First-principles data

At the r²SCAN level, Al1 Na1 O4 Sn1 (I-4) shows a minimum optical phonon frequency ω_min at the Γ point (imaginary modes negative) of 140.5 cm⁻¹.
At the DD-RSH-CAM level, Ag3 Na3 Sb2 (R-3m) shows a calculated direct gap E_g,dir of 1.087 eV.
According to r²SCAN, Ga2 Si2 Y1 (P-3m1) has a N(E) within ~0.2 eV of E_F of 0.271 states/eV per atom, a polarization-averaged intraband plasma energy of 4.820 eV, an ab-plane unscreened plasma frequency of 5.476 eV, an unscreened plasma frequency along c of 3.115 eV, an orientation-averaged ρλ product of 19.30 10⁻¹⁶ Ω m² and a ρλ perpendicular to the c-axis of 15.28 10⁻¹⁶ Ω m².
According to PBEsol, Ag1 Ni5 (P4/mmm) (lattice parameters set to Pd₅Ag values) (remark: doubtful: a control may not isolate what it is meant to, or may not be quite as described) has a magnetic moment per atom of 0.6 μB/atom.
At the HSE06 level, ordered Si₀.₅Ge₀.₅N (Pmn2₁) shows a CBM effective mass of 0.42 m₀.
At the r²SCAN level, In1 Li1 S1 Se1 (I2₁2₁2₁) (+3% [100] uniaxial strain, lateral dimensions fixed) shows a strain energy E_s of 3.138 meV per atom and a uniaxial normal stress (compression negative) of 1.349 GPa.
According to r²SCAN, Ba2 F6 Sr1 (Immm) has a minimum optical phonon frequency ω_min at the Γ point (imaginary modes negative) of 83.60 cm⁻¹, an average high-frequency dielectric constant of 2.242 and a directionally averaged long-wavelength refractive index of 1.497.
At the PBEsol level, FeB2 (Pnma) (remark: without LO-TO splitting) shows a highest-frequency Γ mode without LO–TO splitting of 943 cm⁻¹.
At the PBEsol level, Cd3 Se2 Te1 (Pmm2) shows a calculated direct gap E_g,dir of 0.325 eV.
At the HISS level, As1 B6 P2 Sb3 (P3m1) shows a calculated direct gap E_g,dir of 1.590 eV.
According to rSCAN, Br4 Cl2 Na1 Rb1 Te1 (C2) has a CBM effective mass of 1.64 m₀.
According to r²SCAN, Ge7 S5 Se2 (R-3m) has a minimum optical phonon frequency ω_min at the Γ point (imaginary modes negative) of -143.3 cm⁻¹.
At the r²SCAN-L level, inverse Heusler Fe₂NiSi shows a magnetic moment per atom of 1.3 μB/atom. As measured, Fe2NiSi (F-43m) has a saturation moment per atom of 1.025 μB (inverse Heusler, Hg2CuTi type, SQUID magnetometry).
At the r²SCAN level, Ca1 Cd1 O2 (Pnma) shows a ΔE_f of -2.2 eV atom⁻¹.
According to r²SCAN, Eu1 In2 Mg6 (P4/mmm) has a magnetic moment per atom of 0.8 μB/atom.
According to PET-MAD-S 1.6 (machine-learned potential), MgZnCd2Te4 (Cm) (-1.5% biaxial strain in the (010) plane) has a mean atomic volume of 32 Å³/atom.